Computed values

When ordered MgSn$_{0.5}$Ge$_{0.5}$O$_{2}$ (space group Cm) is calculated with r2SCAN, the electron effective mass m* is 2.06 m_0. When carbon dioxide (space group P4$_{2}$/mnm) (under 2 GPa pressure) is calculated with GW (G0W0@PBE), the calculated bandgap is 10.22 eV. We ran LDA on PbMg2Se2Te (space group P3m1) and found that its volume per atom is 23.8 Å³/atom. We ran r2SCAN+D3(BJ) on C$_{3}$H$_{6}$N$_{10}$O$_{3}$ (space group P1) and found that its b-axis length is 6.901 Å, its unit-cell parameter c is 7.800 Å, its mass density is 1.885 g/cm3, its mean distance to the closest neighbouring atom is 1.189 Å and its minimum first-shell distance around O is 0.998 Å. When it is measured, a = 3.994, b = 6.999, c = 7.979 Å (single crystal, 296 K, single-crystal XRD, on the paper's own axes). When ordered AgTaSe$_{2.5}$S$_{0.5}$ (space group Cm) (+1% uniaxial strain parallel to [010]) is calculated with r2SCAN, the volume per atom is 21.1 Å³/atom. When Ni4PdAgIn6 (space group P2/m, #10) is calculated with BEEF-vdW, the volume per atom is 19.7 Å³/atom. We ran r2SCAN+D3(BJ) on C$_{2}$F$_{6}$Hg$_{2}$O$_{6}$Se$_{2}$ (space group P-1) (under 1.5 GPa pressure) and found that its calculated bandgap is 3.37 eV. We ran r2SCAN+rVV10+SOC on Pd$_{6}$SbTe$_{2}$ (space group I4mm) and found that its DOS within ~0.2 eV of E$_{F}$ is 0.514 states/eV per atom.